Computed values

## CCrHfN in Cm
MACE-MPA-0 (machine-learned potential) results
K$_{0}$: 235 GPa

## Si2CGe in I-42d
r²SCAN results
conduction-band effective mass: 0.25 m_0

## fluorite-type Al2Cu in Fm-3m, started as Fm-3m
GGA-PBEsol results
average volume per atom: 16 Å^3/atom
measured: Al2Cu (I4/mcm): volume = 14.96 Å³/atom (diffraction)

## S$_{6}$Se$_{2}$SnW$_{3}$ in Pm
PBE+D3(BJ) results
average volume per atom: 19 Å^3/atom

## 14H-CSi in P3m1, +1.6% uniaxial strain along [11-20]
HSE06@PBE results
theoretical lowest direct bandgap: 3.919 eV
measured: unstrained CSi (3C, F-43m): smallest direct gap = 5.8 eV (X5v-X1c critical point transition, assigned with band calculation, reflectivity)

## PbHg2ZnTe4 in Pmm2
GGA-PBE results
average volume per atom: 38 Å^3/atom

## Hg2SeTe in P3m1
TASK results
theoretical E$_{g}$: 0.0 eV

## KNbO3 in P4mm, +2.4% uniaxial strain along [100]
PBEsol+D3(BJ) results
average volume per atom: 13 Å^3/atom
measured: unstrained KNbO3 (P4mm): volume = 12.98 Å³/atom (diffraction)

## Cl$_{2}$Ni in C2/m
optB86b-vdW results
remark: not the ground state
net magnetization: 0.0 μB per atom

## GeN$_{2}$Zr in P-6m2
GGA-PBE results
remark: doubtful
electronic density of states near the Fermi level (within about 0.2 eV): 0.235 states/eV per atom

## MgZnSi4O10 in Amm2, on the lattice of MgZnGe4O10
r²SCAN results
theoretical lowest direct bandgap: 3.960 eV

## gamma-Mg$_{2}$O$_{4}$Si, +1.8% shear strain between [001] and [110]
r2SCAN+D4 results
theoretical lowest direct bandgap: 6.023 eV
measured: unstrained Mg2O4Si (forsterite, Pnma): band gap = 7.8 eV

## Co$_{2}$LiO$_{2}$S$_{2}$ in Cm
GGA-PBEsol results
lattice constant a: 10.29 Å
b: 6.061 Å
unit-cell parameter c: 6.342 Å
theoretical density: 4.490 g/cm3
average nearest-neighbour interatomic distance: 1.966 Å
angle β between the conventional lattice vectors a and c: 124.3 °

## AlF$_{4}$K in I-4m2, +4.5% shear strain between [100] and [001]
r2SCAN+D4 results
theoretical lowest direct bandgap: 7.249 eV

## Co$_{6}$MoNb in P-6m2, -3.6% uniaxial strain along [11-20]
LDA (VWN) results
net magnetization: 0.0 μB per atom

## GeO$_{8}$Si$_{3}$ in P3, -0.8% uniaxial strain along [0001]
GGA-PBEsol results
average volume per atom: 16 Å^3/atom